Simulation summary

MgS$_2$Sr (R$\bar{3}$m, no. 166)
functional: PBE
lattice constant a: 3.995 Å
lattice constant c: 19.55 Å
density: 3.245 g/cm³
mean distance to the nearest neighbour: 2.766 Å
shortest distance from Mg to its first shell of neighbours: 2.702 Å
longest distance from Mg to its first shell of neighbours: 2.702 Å

2H-NbS$_2$, P = 4 GPa
functional: GFN1-xTB (tight binding)
remark: without LO-TO splitting
highest zone-center phonon: 373 cm-1
lab value: NbS2 (3-layer polytype, R3m) at ambient pressure: highest zone-centre phonon = 450 cm⁻¹ (Raman spectroscopy)

SeTeW (P$\bar{6}$m2, no. 187), +1.5% (0001) biaxial strain, out-of-plane dimension fixed
functional: PBE+D3(BJ)
electron effective mass: 0.44 m_e

O$_6$Pb$_2$SnTi (Pmm2, no. 25)
functional: optB88-vdW
electron effective mass: 0.63 m_e